1. nickel: DFT-r2SCAN elastic modulus C12 171.5 GPa, elastic modulus C44 148.1 GPa, maximum site-projected spin moment 0.825 Bohr magnetons, ν_VRH 0.285, polycrystalline longitudinal sound velocity 6.266 km/s, S-wave velocity of the polycrystalline material 3.436 km/s; vs experiment: C12 152 GPa (fcc, single crystal), C44 125 GPa (fcc), ordered moment 0.62 μB (for Ni, neutron scattering), Poisson's ratio 0.31 (polycrystal, 295 K), longitudinal speed of sound 6.04 km/s (polycrystal, 295 K), transverse speed of sound 3 km/s (polycrystal, 295 K)
2. bcc elemental iron: DFT-PBEsol elastic modulus C12 178.9 GPa, elastic modulus C44 128.0 GPa, maximum site-projected spin moment 2.070 Bohr magnetons, ν_VRH 0.304, polycrystalline longitudinal sound velocity 6.522 km/s, S-wave velocity of the polycrystalline material 3.459 km/s; vs experiment: C12 141 GPa (α, bcc, single crystal, 298 K), C44 116 GPa (bcc, 250 K), ordered moment 2.22 μB (bcc, for Fe, polarised neutron diffraction), Poisson's ratio 0.291 (treated as isotropic solid), longitudinal speed of sound 5.85 km/s (polycrystal, 293 K), transverse speed of sound 3240 m/s (298 K, Armco iron)